crystal & symmetry & case & theory & result & expt. \\
\hline
Zr3S2Se4 & No. 156 & bromine dopant on a selenium site (Br_Se) (site 4 of 4), 1 out of 16 & r2SCAN+D3(BJ) & lattice constant a 3.742 Å; lattice constant c 18.25 Å; mean distance from the doped site to its 3 nearest neighbours 2.813 Å; change in volume per atom -0.115 % & - \\
Zr2FeAl3 & No. 166 & - & r2SCAN & lattice constant a 5.278 Å; lattice constant c 12.68 Å & - \\
V4AgTe8 & I-4m2 & I substituting for Te (4-fold site), 1 in 16 & PBEsol & lattice constant a 7.718 Å; lattice constant c 10.94 Å; mean distance from the doped site to its 4 nearest neighbours 2.822 Å; change in volume per atom 0.935 % & - \\
Ti3TaNb3C7 & No. 160 & nitrogen dopant on a carbon site (N_C) (site 5 of 7), with 14.3% nitrogen & r2SCAN & lattice constant a 3.116 Å; lattice constant c 53.45 Å; mean distance from the doped site to its 6 nearest neighbours 2.220 Å; change in volume per atom -0.702 % & - \\
Y3Zn2Al7 & C2/m & Zr substituting for Y (16-fold site), 1 in 9 & r2SCAN & lattice constant a 9.523 Å; lattice constant b 5.497 Å; lattice constant c 9.118 Å; mean distance from the doped site to its 16 nearest neighbours 3.231 Å; change in volume per atom -1.180 % & - \\
L12 PdCu3 & - & tin dopant on a palladium site (Sn_Pd), 1 out of 8 & r2SCAN & lattice constant a 3.689 Å; mean distance from the doped site to its 12 nearest neighbours 2.654 Å; change in volume per atom 1.357 % & - \\
ordered YTe0.5Se0.5 & No. 99 & chlorine dopant on a tellurium site (Cl_Te), 1 out of 8 & r2SCAN & lattice constant a 4.124 Å; lattice constant c 6.260 Å; mean distance from the doped site to its 6 nearest neighbours 3.028 Å; change in volume per atom -0.871 % & - \\
Hf2GaAs3 & P-4m2 & Hg substituting for Ga, 1 in 8 & r2SCAN & lattice constant a 3.691 Å; lattice constant c 8.222 Å; mean distance from the doped site to its 8 nearest neighbours 2.846 Å; change in volume per atom 0.995 % & - \\
Ag2MnSnS4 & No. 121 & lead dopant on a silver site (Pb_Ag), 1 out of 8 & r2SCAN & lattice constant a 5.651 Å; lattice constant c 12.15 Å; mean distance from the doped site to its 4 nearest neighbours 2.811 Å; change in volume per atom 2.826 % & - \\
Pb2CdO2Cl2 & No. 12 & - & r2SCAN+rVV10 & lattice constant a 12.33 Å; lattice constant b 3.814 Å; lattice constant c 7.674 Å; density 6.957 g/cm³; mean distance to the nearest neighbour 2.367 Å; β of the conventional cell 123.6 ° & a = 12.392, b = 3.804, c = 7.658 Å (on the paper's own axes) \\
ScAgZrS4 & No. 74 & chlorine dopant on a sulfur site (Cl_S) (next to 1 Ag, 2 Sc and 1 Zr), 1 out of 16 & r2SCAN & lattice constant a 7.494 Å; lattice constant b 7.665 Å; lattice constant c 10.80 Å; mean distance from the doped site to its 4 nearest neighbours 2.761 Å; change in volume per atom 0.256 % & - \\
Ba2PdCuN & P4/mmm & As substituting for N, 1 in 6 & r2SCAN & lattice constant a 5.761 Å; lattice constant c 3.785 Å; mean distance from the doped site to its 2 nearest neighbours 2.229 Å; change in volume per atom 6.674 % & - \\